Simulation summary

SCAN gives BiMn2SbO6 (R3) (FM spin arrangement) (remark: doubtful: it includes the strain energy of another functional's geometry) a formation enthalpy of -1.68 eV/atom.

PBEsol predicts that WCo2Al (Fm-3m) (AFM stacking of FM (001) layers) has a mean density of states in a window of roughly ±0.4 eV centred on EF of 0.877 states/eV per atom, a maximum site-projected spin moment of 0.719 Bohr magnetons and an energy relative to the ferromagnetically initialized state of 3.53 meV per Co atom.

PBE gives Mo3Cr3Si2 (R32) (-3% strain applied along the [0001] axis) a mean density of states in a window of roughly ±0.2 eV centred on EF of 0.655 states/eV per atom, a total energy per atom referenced to zero strain of 12.63 meV/atom and an axial stress under uniaxial loading (tensile positive) of -10.20 GPa.

r2SCAN gives thallium manganese trifluoride (Pm-3m) (+1.5% strain applied along the [001] axis) a maximum site-projected spin moment of 4.578 Bohr magnetons, a total energy per atom referenced to zero strain of 0.784 meV/atom and an axial stress under uniaxial loading (tensile positive) of 1.302 GPa. Experimentally, unstrained TlMnF3 (cubic perovskite, Pm-3m) has an ordered moment of 4.9 μB (for Mn, 4.2 K, neutron diffraction).

PBE gives LiCl (P63mc) a cell volume per atom of 21.2 Å3/atom. When LiCl (Fm-3m) is measured, the volume is 17.00 Å³/atom (diffraction).

AM05 predicts that CoNiAl2 (Pmm2) has a mean density of states in a window of roughly ±0.2 eV centred on EF of 0.637 states/eV per atom and an average Fermi velocity of 3.026 10⁵ m/s.

r2SCAN predicts that a nanosheet of ordered GaTe0.5Se0.5 (uniaxial strain of +3% parallel to the shortest primitive vector) (remark: doubtful) has an E_vac − E_CBM of 4.23 eV.

PBE predicts that a sheet of MoS2 (-1.5% uniaxial strain along a shortest lattice vector) has an ionization energy of 5.94 eV.

r2SCAN gives a nanosheet of arsenic(III) telluride an E_vac − E_CBM of 4.21 eV.

GW (G0W0@PBE) gives dirubidium oxide (R-3m) a calculated bandgap energy of 0.47 eV.

CHGNet 0.3.0+D3(BJ) (machine-learned potential) predicts that TiO2 (P6222) (at 6 GPa) has a cell volume per atom of 18.3 Å3/atom. As measured, TiO2 (P42/mnm) at ambient pressure has a volume of 10.41 Å³/atom (diffraction).

revPBE predicts that C15 NbCr2 (Fd-3m) (+2% (111) biaxial strain) has a mean density of states in a window of roughly ±0.2 eV centred on EF of 1.100 states/eV per atom.